{"formula": "WMoTe4", "sg": "Pmma", "case": "sheet, 3 layers", "xc": "rVV10", "IP [eV]": 4.86}
{"formula": "K4PtPd", "sg": "R-3m", "case": "(11-20) surface, 8.0 Å film", "xc": "GGA-PBEsol", "IP [eV]": 3.09}
{"formula": "CuPt-type GaAs0.5Sb0.5", "case": "(11-20) facet, 4.2 Å film", "xc": "revPBE", "IP [eV]": 4.77}
{"formula": "boron nitride", "sg": "Fmm2, no. 42", "case": "nanosheet, 3 layers", "xc": "rev-vdW-DF2", "IP [eV]": 5.88}
{"formula": "SnSi2", "sg": "I41/amd", "case": "(101) surface, 12.0 Å film, hydrogen-capped", "xc": "r²SCAN", "IP [eV]": 4.46}
{"formula": "zinc blende copper monoiodide", "case": "(110) facet, 19.0 Å film", "xc": "HSEsol", "IP [eV]": 5.68, "lab value": "CuI (F-43m): ionisation energy 6 eV (photoemission threshold)"}
{"formula": "zinc silicon nitride", "sg": "R-3m, no. 166", "case": "(11-20) facet, 7.1 Å film", "xc": "PBE+D3(BJ)", "IP [eV]": 4.58}
{"formula": "silver tetrachloroaluminate", "sg": "C2/m, no. 12", "case": "nanosheet, 3 layers", "xc": "PBE+D3(BJ)", "IP [eV]": 6.47}
{"formula": "cadmium diiodide", "case": "nanosheet, under +1% of biaxial strain in its plane", "xc": "r²SCAN", "IP [eV]": 6.65}
{"formula": "ordered Cs0.5Na0.5F", "sg": "R-3m, no. 166", "case": "(11-20) facet, 3.8 Å film", "xc": "GGA-PBEsol", "IP [eV]": 5.53}
{"formula": "SnGeSi4", "sg": "Imm2, no. 44", "case": "(010) facet, 8.0 Å film, hydrogen-capped", "xc": "HSE06@PBE", "IP [eV]": 4.81}
{"formula": "ordered Ga0.8Al0.2P0.2As0.8", "sg": "Imm2, no. 44", "case": "(100) facet, 8.0 Å film", "xc": "GGA-PBEsol", "IP [eV]": 5.12}
{"formula": "TiSnS4", "case": "(110) film, about 8 Å thick (on the ordered crystal's own axes)", "xc": "DFT-LDA", "IP [eV]": 6.20}
{"formula": "ordered Ga0.5Al0.5P", "case": "(11-20)-oriented slab, about 8 Å thick ({110} on the underlying cubic axes), with As for the outermost P", "xc": "GGA-PBE", "IP [eV]": 5.20}
{"formula": "BAlN2", "sg": "Pmn21, no. 31", "case": "(010) facet, 10.1 Å film", "xc": "r²SCAN", "IP [eV]": 4.80}
{"formula": "WHfN2O2", "sg": "Pc, no. 7", "case": "(010) facet, 15.1 Å film", "xc": "HSE06@PBE", "IP [eV]": 7.18}
{"formula": "AlIn2As3", "sg": "P3m1, no. 156", "case": "(11-20) facet, 8.4 Å film", "xc": "HSE06@PBE", "IP [eV]": 5.43}
{"formula": "α-quartz silicon(IV) oxide", "sg": "P3221, no. 154", "case": "(0001) facet, 5.5 Å film", "xc": "r²SCAN+D4", "IP [eV]": 8.59, "lab value": "SiO2 (amorphous): ionisation energy 9.4 eV"}
{"formula": "CuLiCl2", "sg": "P3m1, no. 156", "case": "(11-20) facet, 7.8 Å film", "xc": "PBEsol+D3(BJ)", "IP [eV]": 4.70}
{"formula": "BiSbSeTe2", "case": "sheet", "xc": "HSE", "remark": "doubtful", "IP [eV]": 5.64}
{"formula": "germanium", "case": "(001) facet, 8.5 Å film, hydrogen-capped", "xc": "GGA-PBEsol", "IP [eV]": 4.80}
{"formula": "ScInN2", "sg": "R-3m", "case": "(11-20) surface, 8.2 Å film", "xc": "DFT-LDA", "IP [eV]": 4.06}
{"formula": "beta-gallium monoselenide", "case": "nanosheet, 3 layers", "xc": "optB86b-vdW", "IP [eV]": 5.47, "lab value": "GaSe (P-6m2): ionisation energy 5.4 eV (ultraviolet photoemission in ultrahigh vacuum)"}
{"formula": "Al2GaP3", "sg": "P3m1, no. 156", "case": "(11-20) facet, 3.9 Å film", "xc": "GGA-PBEsol", "IP [eV]": 5.88}